First-principles data

HfTiC (space group No. 194)
functional: DFT-PBEsol
volume per atom: 14.2 Å3/atom

LiBiGa6O12 (space group No. 148)
functional: r2SCAN+rVV10
volume per atom: 10.7 Å3/atom

TaPd6Al (space group No. 123)
functional: DFT (r2SCAN)
volume per atom: 14.8 Å3/atom

MgTi4C3N2 (space group No. 12)
functional: DFT (r2SCAN)
volume per atom: 10.0 Å3/atom

Co3AlB (space group No. 221)
functional: DFT (r2SCAN)
volume per atom: 10.5 Å3/atom

Ca2NiAu (space group No. 2)
functional: DFT (r2SCAN)
volume per atom: 23.6 Å3/atom

ZrCoBi (space group No. 216)
functional: DFT (r2SCAN)
volume per atom: 19.7 Å3/atom

Hf2Zr4Pb2SnC4 (space group No. 187)
functional: DFT-PBEsol
volume per atom: 17.1 Å3/atom

BaThRu2Si2 (space group No. 51)
functional: DFT (r2SCAN)
volume per atom: 23.3 Å3/atom

beta-NiS
functional: DFT (r2SCAN)
volume per atom: 14.0 Å3/atom
measured: volume 13.96 Å³/atom (diffraction)

ThTaMoO6 (space group No. 14)
functional: r2SCAN+rVV10
volume per atom: 12.6 Å3/atom

LiZr3C2O2 (space group R-3m)
functional: DFT (r2SCAN)
volume per atom: 12.0 Å3/atom

BeGe2B2O8 (space group No. 142)
functional: DFT (r2SCAN)
volume per atom: 7.7 Å3/atom

Pd3As2Se4 (space group Pbca)
functional: DFT-PBEsol
volume per atom: 18.9 Å3/atom

CsLiCu2S4 (space group I-42m)
functional: r2SCAN+rVV10
volume per atom: 21.8 Å3/atom

Sc3Zr3Ni2 (space group No. 8)
functional: DFT (r2SCAN)
volume per atom: 20.3 Å3/atom

Sc3Hf2Sn3 (space group Cmcm)
functional: DFT (r2SCAN)
volume per atom: 22.4 Å3/atom

BiSiSe3 (space group No. 148)
functional: r2SCAN+rVV10
volume per atom: 27.4 Å3/atom

Nb18Sb11Te31 (space group No. 156)
functional: r2SCAN+rVV10
volume per atom: 25.8 Å3/atom

InSnTe3 (space group No. 11)
functional: optB88-vdW
volume per atom: 32.4 Å3/atom

GaTaTe2 (space group No. 187)
functional: DFT (r2SCAN)
volume per atom: 24.6 Å3/atom

Sr2SnSiN4 (space group I-4)
functional: DFT (r2SCAN)
volume per atom: 15.0 Å3/atom

Mo2N3 (space group No. 193)
functional: DFT (r2SCAN)
volume per atom: 10.0 Å3/atom

Zr3O3N2 (space group No. 2)
functional: DFT (r2SCAN)
volume per atom: 14.2 Å3/atom